crystal; symmetry; case; functional; remark; result; measured
RhMoTiTa; P4mm, No. 99; -; WC; -; "N(E) within ~0.2 eV of EF 0.560 states/eV per atom; ⟨vF⟩ 3.050 10⁵ m/s"; -
W2V2C3; Imm2, No. 44; -; PET-OMat-S (machine-learned potential); -; "G_VRH 158.5 GPa; Young's modulus (Voigt–Reuss–Hill average) 400.5 GPa; νH 0.263; aggregate compressional wave velocity VP 6.677 km s⁻¹; polycrystalline shear wave velocity 3.785 km s⁻¹; θD from the mean sound velocity 566.2 K"; -
Lu2Ba2O5; Ima2, No. 46; -; MACE-MPA-0 (machine-learned potential); -; E_form -3.29 eV/atom; -
Al4BNAs4; R3m, No. 160; -; DFT-HSE06; -; computed bandgap energy 0.40 eV; -
BiSnO2Cl; I4mm, No. 107; -; rev-vdW-DF2; -; "c33 38.28 GPa; c44 21.98 GPa; νH 0.259"; -
RhMoZr2; P4/mmm, No. 123; -; DFT-PBEsol; -; "ρ0λ averaged over transport directions 10.06 10⁻¹⁶ Ω m²; ρλ figure of merit for basal-plane transport 9.433 10⁻¹⁶ Ω m²; out-of-plane (c-axis) ρλ product 11.58 10⁻¹⁶ Ω m²; νH 0.368; aggregate compressional wave velocity VP 5.156 km s⁻¹; polycrystalline shear wave velocity 2.357 km s⁻¹"; -
In2BSb3; P3m1, No. 156; -; SG4; -; incompressibility 51 GPa; -
vacancy-ordered double perovskite PtCs2Cl6; -; P = 2 GPa; TPSS; -; cell volume per atom 28.3 Å3/atom; PtCs2Cl6 (Fm-3m) at ambient pressure: volume = 29.41 Å³/atom (diffraction)
CaSe3; Aea2, No. 41; cell parameters taken from CaS3; DFT-PBEsol; -; computed bandgap energy 0.00 eV; -
GaAl5P5As; Cm; at 2 GPa; DFT-PBEsol; without LO-TO splitting; maximum zone-center phonon frequency (no LO-TO splitting) 451 cm-1; -
Sn2PtFeNb2; I-42d, No. 122; -3% biaxial strain parallel to (100); DFT-HSE06; -; "c 11.69 Å; theoretical density 10.38 g/cm^3; mean distance to the closest neighbouring atom 2.557 Å; shortest Sn–X distance (X in the first shell) 2.554 Å; longest Sn bond length in the first coordination shell 3.352 Å; strain component in the direction normal to (100) 2.758 %"; -
ZnSrAsI; R-3m, No. 166; cell parameters taken from CaZnAsI; DFT (LDA); -; computed bandgap energy 0.45 eV; -
Ga4TeSe2S; Pm; -; DFT (LDA); doubtful; electron band mass 0.20 mₑ; -
NaCdI3; C2/m; -; r2SCAN+D3(BJ); -; incompressibility 18 GPa; -
TeSe2; Cmmm, No. 65; -; rev-vdW-DF2; -; E_form 0.08 eV/atom; -
RuKF6; R-3, No. 148; -; DFT-r2SCAN; doubtful; cell volume per atom 20.5 Å3/atom; -